potassium azide in #12, gap: HSE06, wavelength: 589, thickness: 500; r2SCAN+rVV10 with independent particles and HSE06's gap, at long wavelengths; long-wave refractive index by independent particles 1.76; long-wave birefringence by independent particles 0.783 [expt.: KN3 (I4/mcm): size of the birefringence 0.14 (at 589 nm, approximate value)]
SiS₄ in #141, gap: HSE06, wavelength: 589, thickness: 500; r2SCAN+rVV10 with independent particles and HSE06's gap, at long wavelengths; long-wave refractive index by independent particles 2.14; long-wave birefringence by independent particles 0.025
Mg₂Li₂S₃ in #166, gap: HSE06, wavelength: 589, thickness: 500; r2SCAN with independent particles and HSE06's gap, at long wavelengths; long-wave refractive index by independent particles 2.15; long-wave birefringence by independent particles 0.003
copper tetraiodomercurate in #82, gap: HSE06, wavelength: 589, thickness: 500; r2SCAN+D4 with independent particles and HSE06's gap, at long wavelengths; long-wave refractive index by independent particles 2.42; long-wave birefringence by independent particles 0.041 [expt.: Cu2HgI4 (I-42m): refractive index 2.168 (film, at 1064 nm)]
TiLi₂Te₃ in #12, gap: HSE06, wavelength: 589, thickness: 500; r2SCAN with independent particles and HSE06's gap, at long wavelengths; long-wave refractive index by independent particles 3.98; long-wave birefringence by independent particles 0.855
alpha-Zr₂N₂S, gap: own, wavelength: 589, thickness: 500; r2SCAN with independent particles and r2SCAN's gap, at long wavelengths; long-wave refractive index by independent particles 2.95; long-wave birefringence by independent particles 0.031
HgK₂SiS₄ in #82, gap: HSE06, wavelength: 1064, thickness: 500; PBE with independent particles and HSE06's gap, at long wavelengths; long-wave refractive index by independent particles 2.19; long-wave birefringence by independent particles 0.144
TiY₂SiO₇ in #8, gap: HSE06, wavelength: 589, thickness: 500; r2SCAN with independent particles and HSE06's gap, at long wavelengths; long-wave refractive index by independent particles 1.81; long-wave birefringence by independent particles 0.029
monoclinic gallium monotelluride in #12, gap: HSE06, wavelength: 589, thickness: 500; r2SCAN+rVV10 with independent particles and HSE06's gap, at long wavelengths; long-wave refractive index by independent particles 2.99; long-wave birefringence by independent particles 0.073
LiPHF₅ in #1, gap: HSE06, wavelength: 157, thickness: 500; r2SCAN with independent particles and HSE06's gap, at long wavelengths; long-wave refractive index by independent particles 1.39; long-wave birefringence by independent particles 0.010
tungsten sulfide tetrabromide in #79, gap: HSE06, wavelength: 589, thickness: 500; r2SCAN+D4 with independent particles and HSE06's gap, at long wavelengths; long-wave refractive index by independent particles 2.31; long-wave birefringence by independent particles 0.078
Na₁₁Si₆As₅Te₂₂ in #5, gap: HSE06, wavelength: 589, thickness: 30; r2SCAN+rVV10 with independent particles and HSE06's gap, at long wavelengths; long-wave refractive index by independent particles 3.31; long-wave birefringence by independent particles 0.454
arsenic anhydride in #19, gap: G0W0, wavelength: 230, thickness: 500; r2SCAN with independent particles and G0W0's gap, at long wavelengths; long-wave refractive index by independent particles 1.76; long-wave birefringence by independent particles 0.020
Sn₄Hg₆Na₃F₂₃ in #1, gap: G0W0, wavelength: 589, thickness: 500; r2SCAN with independent particles and G0W0's gap, at long wavelengths; long-wave refractive index by independent particles 1.70; long-wave birefringence by independent particles 0.336
BeLiAs in #129, gap: HSE06, wavelength: 589, thickness: 500; r2SCAN with independent particles and HSE06's gap, at long wavelengths; long-wave refractive index by independent particles 2.90; long-wave birefringence by independent particles 0.131
KAgI2 in Cmc21, gap: HSE06, wavelength: 589, thickness: 500; r2SCAN+rVV10 with independent particles and HSE06's gap, at long wavelengths; long-wave refractive index by independent particles 1.98; long-wave birefringence by independent particles 0.025
Ca₂LiNS in #123, gap: own, wavelength: 589, thickness: 500; r2SCAN with independent particles and r2SCAN's gap, at long wavelengths; long-wave refractive index by independent particles 2.34; long-wave birefringence by independent particles 0.199
niobium oxydibromide in #5, gap: HSE06, wavelength: 589, thickness: 500; r2SCAN+rVV10 with independent particles and HSE06's gap, at long wavelengths; long-wave refractive index by independent particles 2.38; long-wave birefringence by independent particles 0.405
SrSb in #194, gap: own, wavelength: 589, thickness: 500; r2SCAN with independent particles and r2SCAN's gap, at long wavelengths; long-wave refractive index by independent particles 3.34; long-wave birefringence by independent particles 0.734
CdLuCCl in #164, gap: own, wavelength: 589, thickness: 500; r2SCAN+rVV10 with independent particles and r2SCAN+rVV10's gap, at long wavelengths; long-wave refractive index by independent particles 2.80; long-wave birefringence by independent particles 0.209
ZrRb₂As₂ in #72, gap: HSE06, wavelength: 589, thickness: 500; r2SCAN+rVV10 with independent particles and HSE06's gap, at long wavelengths; long-wave refractive index by independent particles 2.56; long-wave birefringence by independent particles 0.761
KScTe2 in R-3m, gap: own, wavelength: 589, thickness: 500; r2SCAN+rVV10 with independent particles and r2SCAN+rVV10's gap, at long wavelengths; long-wave refractive index by independent particles 2.80; long-wave birefringence by independent particles 0.323
Sn₂Sr₃GeTe₆ in #6, gap: HSE06, wavelength: 589, thickness: 500; r2SCAN with independent particles and HSE06's gap, at long wavelengths; long-wave refractive index by independent particles 3.56; long-wave birefringence by independent particles 0.462
GaSn2Br5 in P-1, gap: HSE06, wavelength: 589, thickness: 500; r2SCAN with independent particles and HSE06's gap, at long wavelengths; long-wave refractive index by independent particles 2.30; long-wave birefringence by independent particles 0.067
NaSbSCl₂ in #63, gap: HSE06, wavelength: 589, thickness: 500; r2SCAN with independent particles and HSE06's gap, at long wavelengths; long-wave refractive index by independent particles 1.92; long-wave birefringence by independent particles 0.209
TaRb₃O₄ in #62, gap: HSE06, wavelength: 420, thickness: 500; r2SCAN+rVV10 with independent particles and HSE06's gap, at long wavelengths; long-wave refractive index by independent particles 1.67; long-wave birefringence by independent particles 0.002
SrCaSi2N4 in I-4, gap: HSE06, wavelength: 589, thickness: 500; r2SCAN with independent particles and HSE06's gap, at long wavelengths; long-wave refractive index by independent particles 2.09; long-wave birefringence by independent particles 0.042
BiGeSbO₆ in #149, gap: HSE06, wavelength: 589, thickness: 500; r2SCAN with independent particles and HSE06's gap, at long wavelengths; long-wave refractive index by independent particles 2.09; long-wave birefringence by independent particles 0.001
dithallium tritelluride in #15, gap: own, wavelength: 589, thickness: 500; r2SCAN+rVV10 with independent particles and r2SCAN+rVV10's gap, at long wavelengths; long-wave refractive index by independent particles 4.35; long-wave birefringence by independent particles 0.666
InRbSiO₄ in #33, gap: HSE06, wavelength: 589, thickness: 500; r2SCAN+rVV10 with independent particles and HSE06's gap, at long wavelengths; long-wave refractive index by independent particles 1.64; long-wave birefringence by independent particles 0.018
rock-salt caesium fluoride, gap: own, wavelength: 589, thickness: 500; r2SCAN with independent particles and r2SCAN's gap, at long wavelengths; long-wave refractive index by independent particles 1.56; long-wave birefringence by independent particles 0.000 [expt.: refractive index 1.484 (at 589 nm)]
WKRbO₄ in #12, gap: HSE06, wavelength: 589, thickness: 500; r2SCAN with independent particles and HSE06's gap, at long wavelengths; long-wave refractive index by independent particles 1.70; long-wave birefringence by independent particles 0.014